Formula & Space group & Case & Method & Remark & Result & lab value \\
\hline
ordered ScCl$_{1.5}$Br$_{1.5}$ & R3, #146 & - & hybrid DFT (HSE06) & - & calculated E$_{g}$^dir 4.644 eV & - \\
Ge3 Si2 Sn1 & P3m1, #156 & - & DFT-PBE & - & average volume per atom 24.5 Å³/atom & - \\
ordered Sn$_{0.5}$Ge$_{0.5}$Se & R-3m, #166 & sheared by +5.4% between the [11-20] and [1-100] axes & rVV10 & - & strain energy 8.262 meV per atom; stress in shear 1.866 GPa & - \\
Lu2Si2O7 & C2/m & - & SevenNet-l3i5 (machine-learned potential) & - & ΔE$_{f}$ -3.28 eV atom⁻¹ & - \\
AuBNBr & P3m1 & - & SevenNet-0 (machine-learned potential) & doubtful: it includes the strain energy of another functional's geometry & ΔE$_{f}$ 0.56 eV atom⁻¹ & - \\
TlBiS$_{2}$ (thallium bismuth sulfide) & R-3m, #166 & at p = 4 GPa & DFT-PBE & doubtful: the gap is so narrow that the bands may be crossed or inverted & calculated energy gap 0.11 eV & TlBiS2 (R-3m) at ambient pressure: band gap 0.4 eV \\
S3 Sn1 Zn2 & P3m1, #156 & - & DFT (LDA) & doubtful: the gap is so narrow that the bands may be inverted & effective mass of electrons 0.58 m_e & - \\
Al4 Ta1 Ti1 & Amm2, #38 & - & MACE-MPA-0 (machine-learned potential) & - & average volume per atom 15.8 Å³/atom & - \\
rock-salt InN & Fm-3m & - & DFT (LDA) & - & average volume per atom 12.1 Å³/atom & InN (P63mc): volume 15.39 Å³/atom (diffraction) \\
Ga2 In1 O6 Y1 & P-3m1, #164 & - & LAK & - & hole eff. mass (directional harmonic avg.) 2.071 m_e & - \\
ordered W$_{0.5}$Mo$_{0.5}$Al$_{5}$ & P312, #149 & at p = 8 GPa & DFT (r2SCAN) & - & average volume per atom 14.3 Å³/atom & - \\
ordered W$_{0.5}$Mo$_{0.5}$S$_{2}$ & - & nanosheet, isotropic in-plane strain of -0.5% & HSE06@PBE & - & calculated energy gap 2.32 eV & - \\
KLaZrNbO6 & F-43m & - & DFT-PBEsol & - & average volume per atom 13.4 Å³/atom & - \\
PdO (palladium oxide) & P6$_{3}$mc, #186 & - & DFT-PBEsol & - & calculated energy gap 0.00 eV & PdO (P42/mmc): band gap 1.0 eV \\
Cd1 Mn1 Se2 & I4$_{1}$/amd, #141 & - & DFT-PBEsol & - & largest on-site spin moment 4.362 μ_B & - \\
RePtNiGa & F-43m & on the lattice of MnPtNiGa & DFT (r2SCAN) & - & DOS within ~0.2 eV of E$_{F}$ 0.762 states/eV per atom; average band velocity magnitude at E$_{F}$ 2.929 10⁵ m/s; spin polarization near the Fermi level 27.19 %; largest on-site spin moment 1.408 μ_B & - \\